Ag5Ti2F13 (No. 12) (biaxially strained by +1.5% in the (001) plane) was studied in PBEsol, where its average volume per atom equals 13.6 Å³ per atom. Within PET-OMat-S (machine-learned potential), CrFeO3 (No. 161) is found to have an average volume per atom of 10.4 Å³ per atom. NaO3Cl (P21/m) was studied in PBEsol+D3(BJ) (remark: doubtful: it includes the strain energy of another functional's geometry), where its E_f equals -0.79 eV atom⁻¹. In experiments on NaO3Cl (P213), the formation enthalpy is -365.8 kJ/mol, or -0.7583 eV/atom (298 K). Within r2SCAN, CaMn2As2O10 (No. 70) is found to have a magnetic moment per atom of 0.40 μB/atom. HfZr2TiO8 (No. 21) (biaxially strained by +2% in the (001) plane) was studied in PBEsol, where its theoretical direct band gap equals 3.039 eV. Within PET-OMAD-S+D3(BJ) (machine-learned potential), In4PAs3 (No. 35) is found to have an elastic Debye temperature θD of 243.6 K. Within PET-OMat-S+D3(BJ) (machine-learned potential), Hg2SSe (No. 115) is found to have an average volume per atom of 27.7 Å³ per atom. Within PBEsol, InNaO (No. 123) is found to have a theoretical density of 5.127 g cm⁻³, an average nearest-neighbor distance of 2.271 angstrom, a cell parameter a of 3.347 angstrom, a c-axis lattice parameter of 4.446 angstrom and an average distance from the Na site to its 4 nearest neighbors of 2.367 angstrom. Within PBE, Ta2CrSi6 (No. 21) is found to have an E_f of -0.37 eV atom⁻¹. Ni2ZnGa (Pmm2) was studied in PBE, where its average volume per atom equals 12.3 Å³ per atom. Within PBE, B2 CoAl (Pm-3m) is found to have a near-Fermi-level density of states (DOS, window half-width ≈ 0.2 eV) of 0.422 states/eV per atom and an average vF of 3.153 10⁵ m/s. Within MACE-MPA-0 (machine-learned potential), ilmenite-type TiNiO3 is found to have an average volume per atom of 10.4 Å³ per atom. In the lab, it shows a volume of 10.11 Å³/atom (diffraction).